Calculated properties

Ga2NbZr3C2 (P3m1, No. 156) by PET-OMat-S (machine-learned potential) → elastic tensor component C44 87.90 GPa, Voigt-Reuss-Hill Poisson ratio ν_VRH 0.234, longitudinal acoustic velocity (polycrystalline average) 5.984 km/s, polycrystalline shear wave velocity 3.526 km/s, Debye temperature (elastic) 457.5 K
NbW3GeSi7 (P4mm, No. 99) by PET-MAD-S 1.6 (machine-learned potential) → elastic tensor component C44 180.1 GPa, Voigt-Reuss-Hill Poisson ratio ν_VRH 0.167, longitudinal acoustic velocity (polycrystalline average) 6.626 km/s, polycrystalline shear wave velocity 4.191 km/s, Debye temperature (elastic) 572.5 K
Ru2TiGe (P4/mmm, No. 123) by DFT-r2SCAN → elastic tensor component C44 118.8 GPa, Voigt-Reuss-Hill Poisson ratio ν_VRH 0.288, longitudinal acoustic velocity (polycrystalline average) 6.467 km/s, polycrystalline shear wave velocity 3.530 km/s, Debye temperature (elastic) 488.0 K [lab value: Ru2TiGe (Fm-3m): Debye temperature = 487 K (polycrystal, calorimetric, low-temperature heat capacity)]
In2LaNaCl6 (R3, No. 146) by PET-MAD-S 1.6 (machine-learned potential) → elastic tensor component C44 8.06 GPa, Voigt-Reuss-Hill Poisson ratio ν_VRH 0.307, longitudinal acoustic velocity (polycrystalline average) 2.712 km/s, polycrystalline shear wave velocity 1.432 km/s, Debye temperature (elastic) 150.2 K
magnesium indium sulfide (I-42m, No. 121) by PET-OMat-S+D3(BJ) (machine-learned potential) → elastic tensor component C44 23.77 GPa, Voigt-Reuss-Hill Poisson ratio ν_VRH 0.286
ZnKRbO2 (I4mm, No. 107) by PET-MAD-S 1.6 (machine-learned potential) → elastic tensor component C44 3.81 GPa, Voigt-Reuss-Hill Poisson ratio ν_VRH 0.363, longitudinal acoustic velocity (polycrystalline average) 3.659 km/s, polycrystalline shear wave velocity 1.695 km/s, Debye temperature (elastic) 204.8 K
Rh2CuGe (P4/mmm) by PET-OMat-S (machine-learned potential) → elastic tensor component C44 84.57 GPa, Voigt-Reuss-Hill Poisson ratio ν_VRH 0.355, longitudinal acoustic velocity (polycrystalline average) 5.042 km/s, polycrystalline shear wave velocity 2.392 km/s, Debye temperature (elastic) 336.1 K
BiNa3S4 (I-42m, No. 121) by PET-OMAD-S (machine-learned potential) → elastic tensor component C44 8.28 GPa, Voigt-Reuss-Hill Poisson ratio ν_VRH 0.387, longitudinal acoustic velocity (polycrystalline average) 3.264 km/s, polycrystalline shear wave velocity 1.399 km/s, Debye temperature (elastic) 152.3 K
Sc3CuRh2Ga3 (P-62m) by PET-OMAD-S (machine-learned potential) → elastic tensor component C44 62.42 GPa, Voigt-Reuss-Hill Poisson ratio ν_VRH 0.369, longitudinal acoustic velocity (polycrystalline average) 4.630 km/s, polycrystalline shear wave velocity 2.110 km/s, Debye temperature (elastic) 280.6 K
Ga4C2SSe (I-4) by PET-OMAD-S (machine-learned potential) → elastic tensor component C44 87.02 GPa, Voigt-Reuss-Hill Poisson ratio ν_VRH 0.240, longitudinal acoustic velocity (polycrystalline average) 5.930 km/s, polycrystalline shear wave velocity 3.467 km/s, Debye temperature (elastic) 452.2 K
MoVZr2 (R-3m, No. 166) by MACE-MPA-0 (machine-learned potential) → elastic tensor component C44 34.75 GPa, Voigt-Reuss-Hill Poisson ratio ν_VRH 0.416, longitudinal acoustic velocity (polycrystalline average) 4.609 km/s, polycrystalline shear wave velocity 1.750 km/s, Debye temperature (elastic) 222.8 K
Pb2TlKBr6 (R3, No. 146) by MACE-MPA-0 (machine-learned potential) → elastic tensor component C44 7.51 GPa, Voigt-Reuss-Hill Poisson ratio ν_VRH 0.366, longitudinal acoustic velocity (polycrystalline average) 2.317 km/s, polycrystalline shear wave velocity 1.066 km/s, Debye temperature (elastic) 104.3 K